First-principles data

Formula	Space group	Case	Functional	Remark	Result	lab value
In₂NSb	R3̄m, No. 166	-	PBEsol	-	DOS near EF (about ±0.2 eV) 0.434 states/eV per atom; average vF 6.914 10⁵ m/s	-
cubic BaCrO₃	-	-	MS2	not the ground state	DOS near EF (about ±0.2 eV) 0.703 states/eV per atom; spin polarisation of the electronic states near the Fermi level 100 %; highest spin moment of any atom 2.005 μ_B	-
CoFeNiPd	Pmmm, No. 47	-3% (100) biaxial strain	PBE	-	DOS near EF (about ±0.2 eV) 0.732 states/eV per atom; spin polarisation of the electronic states near the Fermi level -59.12 %; highest spin moment of any atom 2.833 μ_B	-
AlBiInP	R3m, No. 160	-4.5% (0001) biaxial strain	PBEsol	-	DOS near EF (about ±0.2 eV) 0.088 states/eV per atom; ΔE vs. the undeformed cell 43.54 meV per atom; mean in-plane normal stress in the tension-positive convention -5.654 GPa	-
B2 AlRu	Pm3̄m, No. 221	-	revPBE	-	DOS near EF (about ±0.2 eV) 0.836 states/eV per atom; average vF 5.302 10⁵ m/s	-
VMoN2	P63/mmc	+1.6% biaxial strain in the (0001) plane, other dimensions held	LAK	-	DOS near EF (about ±0.2 eV) 0.295 states/eV per atom	-
O₂ScTa	Pnnm, No. 58	-	PBEsol	-	DOS near EF (about ±0.2 eV) 0.301 states/eV per atom	-
C₂Ge₂PbSi₃	P3m1, No. 156	under 6 GPa	GFN1-xTB (tight binding)	-	DOS near EF (about ±0.2 eV) 0.202 states/eV per atom	-
Ag	Fm-3m	-	PBEsol	-	DOS near EF (about ±0.2 eV) 0.262 states/eV per atom; average vF 14.22 10⁵ m/s; arithmetic mean of the Voigt and Reuss shear moduli 35.27 GPa; aggregate Young's modulus Y (VRH) 96.29 GPa; C11 143.9 GPa; C12 106.5 GPa	shear modulus 30 GPa (polycrystal, annealed, commercial purity), Young's modulus 79 GPa (fcc), C11 124 GPa (single crystal, 300 K), C12 93 GPa (single crystal, 300 K)
Li2GaAl3	Pmmm	-	PBE+D3(BJ)	-	DOS near EF (about ±0.2 eV) 0.329 states/eV per atom	-
FeNiSi₂	Pmn2₁, No. 31	-	PBE	doubtful	DOS near EF (about ±0.2 eV) 0.148 states/eV per atom	-
C₂Ca₃Hf₃Si₂	P4̄m2, No. 115	-	r2SCAN	-	DOS near EF (about ±0.2 eV) 0.465 states/eV per atom	-
Co₃Ir	P6̄m2, No. 187	-1% (0001) biaxial strain	PBE	-	DOS near EF (about ±0.2 eV) 1.192 states/eV per atom; average vF 2.714 10⁵ m/s; spin polarisation of the electronic states near the Fermi level -4.54 %; highest spin moment of any atom 1.722 μ_B	-
C₃NNb₄	Pm3̄m, No. 221	-	r²SCAN+rVV10	doubtful	DOS near EF (about ±0.2 eV) 0.355 states/eV per atom	-
CuInO₂	P4mm, No. 99	under 8 GPa	r²SCAN+D4	-	DOS near EF (about ±0.2 eV) 0.259 states/eV per atom	-
ZrTi3Si4	Pmm2	-	revPBE	-	DOS near EF (about ±0.2 eV) 0.488 states/eV per atom	-
Ru	-	-	AM05	-	DOS near EF (about ±0.2 eV) 0.824 states/eV per atom	-
Al₂CoPt	Fm3̄m, No. 225	lattice parameters set to CoNiAl₂ values	r2SCAN	-	DOS near EF (about ±0.2 eV) 0.173 states/eV per atom; average vF 10.29 10⁵ m/s; spin polarisation of the electronic states near the Fermi level 53.02 %; arithmetic mean of the Voigt and Reuss shear moduli 130.7 GPa; aggregate Young's modulus Y (VRH) 342.3 GPa; C11 415.3 GPa	-
Co	Im3̄m, No. 229	-	PBE	-	DOS near EF (about ±0.2 eV) 1.476 states/eV per atom; average vF 3.271 10⁵ m/s; spin polarisation of the electronic states near the Fermi level -79.83 %; highest spin moment of any atom 1.812 μ_B	Co (Im-3m): ordered moment 1.7 μB (film, for Co)
RbRu2Ge2	Fddd	+2% biaxial strain in the (100) plane	PBE	doubtful	DOS near EF (about ±0.2 eV) 0.547 states/eV per atom	-
As₃BiGa₄	Pmm2, No. 25	-0.75% (001) biaxial strain	r2SCAN	-	DOS near EF (about ±0.2 eV) 0.007 states/eV per atom; ΔE vs. the undeformed cell 1.018 meV per atom; mean in-plane normal stress in the tension-positive convention -0.821 GPa	-
ordered Sn₀.₂₅Si₀.₇₅	Pmma, No. 51	-	r²SCAN+rVV10	doubtful: the k-mesh, or the interpolation on it, may be too coarse	DOS near EF (about ±0.2 eV) 0.122 states/eV per atom	-
Ge₃V	Pm3̄n, No. 223	-	PBE	-	DOS near EF (about ±0.2 eV) 0.535 states/eV per atom; highest spin moment of any atom 1.398 μ_B	-
TaSiC2	R3m	-	optB88-vdW	-	DOS near EF (about ±0.2 eV) 0.384 states/eV per atom; average vF 3.706 10⁵ m/s	-
CuLiSn₂	P3̄m1, No. 164	-	LAK	-	DOS near EF (about ±0.2 eV) 0.320 states/eV per atom; average vF 9.751 10⁵ m/s	-
rhombohedral Sb	R-3m	+1% biaxial strain in the (0001) plane	PBEsol	doubtful	DOS near EF (about ±0.2 eV) 0.081 states/eV per atom	-
Cu₂O₃	Pn3̄m, No. 224	-	RPBE	-	DOS near EF (about ±0.2 eV) 0.860 states/eV per atom	-
Hf₂NbSi₄Ti	Pmmm, No. 47	-	vdW-DF-cx	-	DOS near EF (about ±0.2 eV) 0.515 states/eV per atom	-
Ca6AuMg	C2/m	on the lattice of Ca6AuAl	PBE	-	DOS near EF (about ±0.2 eV) 1.172 states/eV per atom	-
Ni	Fm-3m	-	LDA	-	DOS near EF (about ±0.2 eV) 1.775 states/eV per atom; average vF 2.714 10⁵ m/s; spin polarisation of the electronic states near the Fermi level -79.80 %; highest spin moment of any atom 0.667 μ_B	ordered moment 0.6 μB (fcc, for Ni, 0 K, neutron diffraction)
CaCrO₆Y₂	R3̄, No. 148	-	PBEsol	-	DOS near EF (about ±0.2 eV) 0.560 states/eV per atom; spin polarisation of the electronic states near the Fermi level 100 %; highest spin moment of any atom 1.859 μ_B	-
γ-Nb4N3	I4/mmm	+3.6% shear strain between [110] and [001]	PBE	-	DOS near EF (about ±0.2 eV) 0.400 states/eV per atom; ΔE vs. the undeformed cell 4.701 meV per atom; shear stress component 3.508 GPa	-